Calculated properties

When wakefieldite (yttrium orthovanadate) is calculated with DFT-r2SCAN, the atomic volume is 13.3 Å3/atom. Measurements on it find a volume of 13.28 Å³/atom (diffraction).
We ran mBEEF on CsCl-type YIn and found that its atomic volume is 26.7 Å3/atom. When it is measured, the volume is 27.65 Å³/atom (diffraction).
We ran DFT-HSE06 on Ti2SiGe [Pmmm] and found that its atomic volume is 15.2 Å3/atom.
We ran DFT-PBEsol on ZrCu6Al [#123] and found that its atomic volume is 13.2 Å3/atom.